Calculated properties

tetragonal Sn2CdHgSb4 in I-4 by r2SCAN meta-GGA → volume per atom 35 Å³/atom
trigonal Ge2Si3C3 in P3m1 by DFT-LDA → volume per atom 12 Å³/atom
β-CuPd, biaxially strained by -1.5% in the (111) plane by r2SCAN meta-GGA → volume per atom 13 Å³/atom; vs experimental value: unstrained CuPd (Pm-3m): volume = 13.34 Å³/atom (diffraction)
alpha-TeO2 in P41212 by MACE-MPA-0 (machine-learned potential) → volume per atom 16 Å³/atom; vs experimental value: volume = 14.70 Å³/atom (diffraction)
rhombohedral AlZnSbTe in R3m, -1% [1-100] uniaxial strain by PET-OMat-S (machine-learned potential) → volume per atom 30 Å³/atom
rhombohedral Cd3Mg2S5 in R-3m, biaxially strained by -1% in the (10-10) plane by r2SCAN meta-GGA → volume per atom 19 Å³/atom
orthorhombic BiLiRb2 in Cmcm, biaxially strained by -1% in the (001) plane by GGA-PBEsol → volume per atom 40 Å³/atom
hexagonal Al3Rh in P6_3/mmc by GGA-PBEsol → volume per atom 15 Å³/atom
hexagonal RbCsBr2 in P-6m2, m/n superlattice, m = 3, n = 3 by r2SCAN meta-GGA → volume per atom 45 Å³/atom
Hf2GaN in P63/mmc, +1% uniaxial strain along [1-100] by GGA-PBEsol → volume per atom 15 Å³/atom
RbNaZn2P2 in P-3m1 by HSE06 hybrid DFT → volume per atom 23 Å³/atom
hexagonal Ca3NP in P6_3/mmc by HSE06 hybrid DFT → volume per atom 21 Å³/atom; vs experimental value: Ca3NP (Pm-3m): volume = 21.16 Å³/atom (diffraction)
orthorhombic Ge5Si2C in Cmm2 by optB88-vdW → volume per atom 20 Å³/atom
Mg2Zn2SnSiO8 in C2/m by HSE06 hybrid DFT → volume per atom 11 Å³/atom
monoclinic lanthanum orthotantalate in C2/c by r2SCAN+rVV10 → volume per atom 14 Å³/atom; vs experimental value: LaTaO4 (Cmc21): volume = 13.61 Å³/atom (diffraction)
monoclinic NaK3N4Cl2 in Cm by optB88-vdW → volume per atom 21 Å³/atom
GaN in P42/mnm, at 12 GPa by GGA-PBEsol → volume per atom 11 Å³/atom; vs experimental value: GaN (P63mc) at ambient pressure: volume = 11.52 Å³/atom (diffraction)
YScPtPd in F-43m by MACE-MPA-0 (machine-learned potential) → volume per atom 20 Å³/atom
trigonal Cs3Cl2I in P-3m1 by WC → volume per atom 46 Å³/atom
Sr2BiSbO6 in R-3 by HISS → volume per atom 15 Å³/atom
monoclinic AlRbTe2 in C2/c by SevenNet-l3i5 (machine-learned potential) → volume per atom 41 Å³/atom
epsilon-iron monosilicide by DFT-LDA → volume per atom 11 Å³/atom
Au2Al2Se3Te in C2, at 4 GPa by GGA-PBEsol → volume per atom 22 Å³/atom
tetragonal GaBaN in P4/nmm by MACE-MPA-0 (machine-learned potential) → volume per atom 23 Å³/atom
VPt in P4/mmm, +1% uniaxial strain along [001] by r2SCAN-L → volume per atom 14 Å³/atom; vs experimental value: unstrained VPt (P4/mmm): volume = 14.08 Å³/atom (diffraction)
rhombohedral In2GaNaCl6 in R-3 by r2SCAN meta-GGA → volume per atom 26 Å³/atom
tetragonal Rh4CuCoTi6 in I4/mmm by HSE06 hybrid DFT (remark: doubtful) → volume per atom 14 Å³/atom
trigonal PbAuAs in P3m1 by HSE12s → volume per atom 24 Å³/atom
rutile-type ruthenium oxide, biaxially strained by +2% in the (110) plane by GGA-PBEsol → volume per atom 11 Å³/atom; vs experimental value: unstrained RuO2 (P42/mnm): volume = 10.45 Å³/atom (diffraction)
orthorhombic Al3W3Nb2TaTi3 in Imm2 by GGA-PBEsol → volume per atom 16 Å³/atom
hexagonal Al3PdIr2Zr3 in P-62m by r2SCAN meta-GGA → volume per atom 17 Å³/atom
trigonal Sc2O in P-3m1 by r2SCAN meta-GGA → volume per atom 16 Å³/atom